{"formula": "magnesium silicon phosphide", "sg": "R3̄m, rhombohedral", "xc": "revTPSS", "remark": "doubtful: it includes the strain energy of another functional's geometry", "ΔH_f [eV/atom]": -0.28}
{"formula": "CuAu-ordered Ga₀.₅Al₀.₅N", "xc": "PBE+D3(BJ)", "ΔH_f [eV/atom]": -0.99}
{"formula": "Heusler Ni2MnSn", "sg": "Fm-3m", "xc": "r2SCAN", "ΔH_f [eV/atom]": -0.27, "observed": "formation enthalpy = -118.8 kJ/mol (298 K, direct reaction calorimetry)"}
{"formula": "AgHgS", "sg": "Cmcm, orthorhombic", "xc": "PBEsol", "ΔH_f [eV/atom]": 0.04}
{"formula": "ordered Ta₁.₅Nb₀.₅Se₅", "sg": "Pmm2, orthorhombic", "xc": "PBE", "ΔH_f [eV/atom]": -0.38}
{"formula": "LaYAl₂O₆", "sg": "Imm2, orthorhombic", "xc": "PBEsol", "ΔH_f [eV/atom]": -3.44}
{"formula": "TaW₃", "sg": "Ama2, orthorhombic", "xc": "PBEsol", "ΔH_f [eV/atom]": 0.05}
{"formula": "Fe₇Si₄", "sg": "P6̄m2, hexagonal", "xc": "PBE", "ΔH_f [eV/atom]": -0.27}
{"formula": "NbW₃S₂Se₆", "sg": "Pm, monoclinic", "xc": "r2SCAN+rVV10", "remark": "doubtful: it includes the strain energy of another functional's geometry", "ΔH_f [eV/atom]": -0.75}
{"formula": "ordered ZnS₀.₇₅Se₀.₂₅", "sg": "Cmmm, orthorhombic", "xc": "PBEsol", "ΔH_f [eV/atom]": -0.50}
{"formula": "MoMnN", "sg": "P2/c, monoclinic", "xc": "PET-OMat-S (machine-learned potential)", "ΔH_f [eV/atom]": -0.24}
{"formula": "Sr₄Ni₆WO₁₆", "sg": "Fmm2, orthorhombic", "xc": "PBE+U", "ΔH_f [eV/atom]": -1.77}